First-principles data

When tetragonal BaO$_3$Ti (+2% equibiaxial strain in (110)) is calculated with MACE-MPA-0+D3(BJ) (machine-learned potential) (remark: without LO-TO splitting), the highest phonon wavenumber at q = 0 (without LO–TO splitting) is 550 cm-1. As measured, unstrained BaO3Ti (P4mm) has a highest zone-centre phonon of 515 cm⁻¹ (single crystal, Raman).
When GeN$_2$OSi [Cm] (-1.5% equibiaxial strain in (001)) is calculated with CHGNet 0.3.0 (machine-learned potential), the average volume per atom is 12.8 Å³/atom.
When CuPt-type GaInP$_2$ (+2% equibiaxial strain in (0001)) is calculated with HSE06@PBE, the calculated bandgap energy is 0.99 eV. As measured, unstrained GaInP2 (CuPt-ordered, R3m) has a band gap of 1.8 eV (298 K, approximate, spontaneously ordered sample).
We ran rev-vdW-DF2 on Br$_2$Mn [C2/m] (at p = 3 GPa) and found that its maximum site-projected spin moment is 4.332 μB. Experiment gives Br2Mn (CdI2 type, P-3m1) at ambient pressure an ordered moment of 5 μB (for Mn).